DFT results

According to DFT (r2SCAN), Sn2OH2 (space group C2/m) has a hole mass (harmonic mean over directions) of 0.300 m_e.
According to revPBE, AuBiTeSe (space group R3m) has a computed band gap of 0.0 eV.
According to DFT (r2SCAN), Mg2GeO4 (space group P-3m1) (-1% biaxial strain in the (0001) plane) has a hole mass (harmonic mean over directions) of 5.802 m_e.
At the DFT-PBEsol level, HfWAl (space group P-6m2) (on the lattice of TiWAl) shows a density of states at the Fermi level of 0.377 states/eV per atom and a mean Fermi velocity of 6.770 10⁵ m/s.
According to DFT-PBEsol, alpha-LiGaO2 (space group R-3m) (-1.2% uniaxial strain along [11-20]) (remark: without LO-TO splitting) has a highest zone-center phonon frequency of 569 cm⁻¹.
According to PET-MAD-S 1.6 (machine-learned potential), LiY2Zn8In (space group Pmmm) has a shear modulus (Hill average) of 35.06 GPa, a Young's modulus (Hill average) of 90.02 GPa, a Poisson's ratio (Hill average) of 0.284, a longitudinal speed of sound in a polycrystal of 4.280 km/s, a transverse speed of sound in a polycrystal of 2.352 km/s and an elastic Debye temperature of 298.0 K.
At the MACE-MPA-0 (machine-learned potential) level, Au4GaAl7 (space group R3m) shows a lowest optical phonon at the zone centre (negative if imaginary) of 39.94 cm⁻¹.
At the DFT-PBE level, Cr21Ga2C6 (space group Fm-3m) shows a net magnetic moment of 0.0 μB per atom.
At the DFT-PBEsol level, La3Co2 (space group R-3) shows a volume of 23 Å³ per atom.
At the DFT (r2SCAN) level, NaCl-type SrTe shows a computed band gap of 2.1 eV. In experiments on it, the smallest direct gap is 3.6 eV (optical spectroscopy).
At the r2SCAN+D3(BJ)-ATM+SOC level, NbBi2O6 (space group Pbca) shows a density of states within about 0.4 eV of the Fermi level of 0.421 states/eV per atom.
At the vdW-DF-C09 level, FeCoF4 (space group Cmmm) (-1.6% uniaxial strain along [010]) shows a largest spin moment on one atom of 3.726 μB.